Calculated properties

[DFT (PBE)] orthorhombic LuAP (space group #62): net magnetization = 0.00 μB per atom
[DFT (r2SCAN)] orthorhombic AgTiF5 (space group #74): net magnetization = 0.00 μB per atom
[DFT (PBEsol)] LiGaH4 (space group I41/amd): net magnetization = 0.00 μB per atom
[r²SCAN+U] BiCoO(AsO4) (space group P-1): net magnetization = 0.00 μB per atom
[DFT (r2SCAN)] hexagonal CoNi (space group #194): net magnetization = 1.27 μB per atom [lab value: CoNi (alloy, Fm-3m): saturation moment per atom 1.235 μB (magnetic induction)]
[r²SCAN+U+rVV10] trigonal VReCl6 (space group #162): net magnetization = 0.00 μB per atom
[DFT (PBE)] tetragonal pentatantalum trisilicide: net magnetization = 0.00 μB per atom
[optB86b-vdW] β-TeI (space group C2/m): net magnetization = 0.00 μB per atom
[r²SCAN+U] triclinic MnMo5O12 (space group #2): net magnetization = 0.72 μB per atom
[r²SCAN+rVV10] monoclinic Rb2PdSe4 (space group #12): net magnetization = 0.00 μB per atom
[DFT (r2SCAN)] monoclinic SrLaRu4As4 (space group #12): net magnetization = 0.00 μB per atom
[r²SCAN+rVV10] orthorhombic RbAlTi2O6 (space group #71): net magnetization = 0.00 μB per atom